DFT results

trigonal CaZn₂P₂ (space group P3̄m1); r2SCANh; lattice constant a: 4.018 Å; lattice constant c: 6.813 Å; vs experiment: a = 4.038, c = 6.836 Å (CaAl2Si2 type, X-ray diffraction)
MnP-type NiSi; HSE06; lattice constant a: 5.100 Å; lattice constant b: 3.352 Å; lattice constant c: 5.516 Å; vs experiment: a = 5.182, b = 3.334, c = 5.619 Å (powder X-ray diffraction, on the paper's own axes)
orthorhombic IrGe (space group Pnma); LDA; lattice constant a: 5.515 Å; lattice constant b: 3.543 Å; lattice constant c: 6.202 Å; vs experiment: a = 5.605, b = 3.484, c = 6.296 Å (orthorhombic MnP-type, Pnma setting, single crystal X-ray diffraction, on the paper's own axes)
beta-MgMoO4 (space group C2/m); r2SCAN0; lattice constant a: 10.228 Å; lattice constant b: 9.218 Å; lattice constant c: 6.995 Å; cell angle β: 107.12 degrees
marcasite-type OsSb₂; optB86b-vdW; lattice constant a: 5.989 Å; lattice constant b: 6.736 Å; lattice constant c: 3.235 Å; vs experiment: a = 5.941, b = 6.687, c = 3.211 Å (diffraction, on the paper's own axes)
hexagonal Fe₂(SeO₃)₃ (space group P6₃/m); AM05; lattice constant a: 8.054 Å; lattice constant c: 7.391 Å; vs experiment: a = 7.872, c = 7.326 Å (293 K, diffraction)
orthorhombic ZnSb (space group Pbca); PBE0; lattice constant a: 6.209 Å; lattice constant b: 7.772 Å; lattice constant c: 8.162 Å; vs experiment: a = 6.205, b = 7.746, c = 8.103 Å (orthorhombic ZnSb, 300 K, powder XRD, on the paper's own axes)
cubic CeIn₃ (space group Pm3̄m); LAK; lattice constant a: 4.828 Å; vs experiment: a = 4.688 Å (powder, 293 K, measured on cooling, X-ray diffraction)
α-Zr (space group P63/mmc); rVV10; lattice constant a: 3.247 Å; lattice constant c: 5.197 Å; vs experiment: a = 3.232, c = 5.147 Å (diffraction)
Ti5Ge3 (space group P63/mcm); BLYP; lattice constant a: 7.677 Å; lattice constant c: 5.297 Å; vs experiment: a = 7.563, c = 5.228 Å (D8_8)
tetragonal EuSe₂ (space group I4/mcm); r2SCAN+rVV10; lattice constant a: 6.342 Å; lattice constant c: 7.621 Å; vs experiment: a = 6.396, c = 7.859 Å (tetragonal, single crystal, 273 K, single-crystal X-ray diffraction)
orthorhombic Ca₂Ge; rVV10; lattice constant a: 7.642 Å; lattice constant b: 4.855 Å; lattice constant c: 9.046 Å; vs experiment: a = 7.734, b = 4.834, c = 9.069 Å (diffraction, on the paper's own axes)